r2SCAN meta-GGA gives CaMg2Ga6 (P6/mmm) a V/N of 19.7 Å³/atom. r2SCAN+rVV10 predicts that C3H7KN8O4 (No. 2) has a N 2p orbital occupancy per atom of 3.2, a nitrogen 2p band centre (filled states only, valence band top at zero) of -5.27 eV, a H 1s orbital occupancy per atom of 0.4 and a hydrogen 1s band centre (filled states only, valence band top at zero) of -7.57 eV. HSE06 hybrid DFT predicts that LiNb3Cl8 (No. 64) has a theoretical electronic band gap of 1.36 eV. r2SCAN meta-GGA predicts that La2RhZn (No. 11) has a C44 of 10.8 GPa, a C55 of 15.8 GPa, a C66 of 15.4 GPa, a C15 of -3.4 GPa, a C25 of -1.4 GPa and a C35 of -2.3 GPa. r2SCAN meta-GGA gives Rb2TlAsF6 (No. 146) a Rb 4p orbital occupancy per atom of 6.0, a rubidium 4p band centre (filled states only, valence band top at zero) of -9.27 eV, a Tl 6s orbital occupancy per atom of 1.8, a thallium 6s band centre (filled states only, valence band top at zero) of -2.54 eV, a Tl 6p orbital occupancy per atom of 0.5 and a thallium 6p band centre (filled states only, valence band top at zero) of -2.93 eV. r2SCAN meta-GGA predicts that Fe2Co8Ni (No. 12) has a local magnetic moment on Fe of 2.91 μ_B and a local magnetic moment on Ni of 0.79 μ_B. r2SCAN+rVV10 shifted to the HSE06 gap gives K2GaCl4F (No. 123) a RI at 589 nm (polarization ⊥ c) of 1.67 and a refractive index for 589 nm light polarised parallel to the c-axis of 1.59. r2SCAN meta-GGA gives Sc3Ir2PdAl3 (No. 189) a Fermi-level density of states g(EF) in the presence of SOC of 0.59 per eV per atom. r2SCAN meta-GGA predicts that the 193Ir Mössbauer spectrum of Sr2Ir2Al (No. 15) has an isomeric shift of iridium referred to Ir metal of 1.46 mm/s. r2SCAN meta-GGA gives TaNb3C2As2 (No. 156) a Fermi-level density of states g(EF) in the presence of SOC of 0.33 per eV per atom. HSE06 hybrid DFT predicts that CoAlF6 (No. 2) has a largest sphere-integrated Co moment magnitude of 3.25 μ_B. r2SCAN meta-GGA gives YScMg2Au4 (No. 166) a C11 of 151 GPa, a C12 of 72.9 GPa, a C13 of 78.1 GPa, a C33 of 115 GPa, a C44 of 32.8 GPa and a C14 of -9.4 GPa. r2SCAN+rVV10 gives SrCuScTe2Se (Cmcm) a mean Bader atomic volume of strontium of 19.5 Å3, a mean Bader atomic volume of copper of 14.7 Å3, a mean Bader atomic volume of scandium of 11.5 Å3, a mean Bader atomic volume of tellurium of 39.0 Å3 and a mean Bader atomic volume of selenium of 29.6 Å3. r2SCAN+rVV10 gives Cs2LuScS4 (No. 164) a Cs-site Vzz of -20.7 ×10²¹ V/m², an EFG asymmetry parameter η at the Cs site of 0.00, a size of the Cs NMR quadrupolar coupling CQ of 1.72 MHz, a highest pure quadrupole resonance frequency of cesium of 0.368 MHz, a Lu-site Vzz of 3.21 ×10²¹ V/m² and an EFG asymmetry parameter η at the Lu site of 0.00. r2SCAN meta-GGA gives Li2GaAlO4 (No. 31) a hole effective mass along [100] of 1.2 m₀ and a c-axis hole effective mass of 7.0 m₀. r2SCAN meta-GGA gives LaPd5As2 (Immm) a La 5d orbital occupancy per atom of 2.0, a La 5d-band center vs. EF (occupied states) of -2.80 eV, a La 4f orbital occupancy per atom of 0.2, a La 4f-band center vs. EF (occupied states) of -2.08 eV, a Pd 4d orbital occupancy per atom of 9.2 and a Pd 4d-band center vs. EF (occupied states) of -3.09 eV. r2SCAN meta-GGA predicts that NaCm(CO3)2 (Pmc21) has a C–O nearest-neighbor distance of 1.28 Å, a Na–O nearest-neighbor distance of 2.29 Å and a shortest Cm–O bond length of 2.45 Å. r2SCAN meta-GGA gives Sc5Ge2As (No. 140) a net magnetic moment μ of 0.27 Bohr magnetons per atom. r2SCAN meta-GGA predicts that SrMg2In3 (No. 194) has a mean Bader atomic volume of strontium of 20.7 Å3, a mean Bader atomic volume of magnesium of 10.9 Å3 and a mean Bader atomic volume of indium of 39.4 Å3. r2SCAN meta-GGA predicts that UCoP2 (No. 129) has a magnitude of ms(U) with SOC of 1.87 μ_B, a magnitude of ms(Co) with SOC of 0.35 μ_B and a total spin mag. moment incl. SO coupling of 2.51 μB per formula unit. r2SCAN meta-GGA gives Ca2YPt9 (R-3m) a V/N of 18.3 Å³/atom. r2SCAN meta-GGA gives BaAu2In2 (C2/m) a N(EF) of 0.51 per eV per atom. r2SCAN meta-GGA predicts that MgNi2In2 (Pmmn) has a (ρλ)_max (worst transport axis) of 13.3 ×10⁻¹⁶ Ω m². HSE06 hybrid DFT predicts that MgTe (No. 194) has a theoretical direct band gap of 2.17 eV, a theoretical Eg (with SOC) of 1.28 eV and a theoretical minimum direct band gap with spin-orbit coupling of 2.03 eV. In experiments on MgTe (F-43m), the band gap is 3.6 eV. In experiments on MgTe (phase not stated), the band gap is 3.49 eV. r2SCAN meta-GGA gives NaBeCrSe3 (No. 63) a size of the Be NMR quadrupolar coupling CQ of 0.267 MHz, a highest pure quadrupole resonance frequency of beryllium of 0.153 MHz, a Cr-site Vzz of 3.70 ×10²¹ V/m², an EFG asymmetry parameter η at the Cr site of 0.29, a size of the Cr NMR quadrupolar coupling CQ of 13.4 MHz and a highest pure quadrupole resonance frequency of chromium of 6.81 MHz. r2SCAN meta-GGA gives ZrZnSi (P-6m2) a Zr 4d orbital occupancy per atom of 3.5, a Zr 4d-band center vs. EF (occupied states) of -2.44 eV, a Zn 3d orbital occupancy per atom of 9.9, a Zn 3d-band center vs. EF (occupied states) of -8.32 eV, a Si 3p orbital occupancy per atom of 3.5 and a Si 3p-band center vs. EF (occupied states) of -3.76 eV. r2SCAN+rVV10 gives SrCa2SnN (No. 123) a μ_0M_s of 0.018 T and a degree of spin polarisation at the Fermi energy of -16 %. r2SCAN meta-GGA gives Ag2ScF6 (No. 58) a V/N of 16.2 Å³/atom. r2SCAN+rVV10 gives CsLa2CuSe4 (No. 63) an energy separation between the two highest valence bands of 0.00 eV. r2SCAN meta-GGA gives Zn5Ga7 (No. 12) an average QTAIM charge of Zn of 0.02 e and an average QTAIM charge of Ga of -0.01 e. r2SCAN+rVV10 gives La7BiSb2N2 (No. 139) a Bi-site Vzz of -1.74 ×10²¹ V/m², an EFG asymmetry parameter η at the Bi site of 0.00, a size of the Bi NMR quadrupolar coupling CQ of 17.7 MHz, a highest pure quadrupole resonance frequency of bismuth of 2.95 MHz, a Sb-site Vzz of -6.75 ×10²¹ V/m² and an EFG asymmetry parameter η at the Sb site of 0.00. r2SCAN+U predicts that Cs2LiMnO4 (Cmc21) has a Cs 5p orbital occupancy per atom of 5.9, a cesium 5p band centre (filled states only, valence band top at zero) of -7.79 eV, a Mn 3d orbital occupancy per atom of 4.8, a manganese 3d band centre (filled states only, valence band top at zero) of -4.23 eV, an O 2p orbital occupancy per atom of 5.0 and an oxygen 2p band centre (filled states only, valence band top at zero) of -2.76 eV.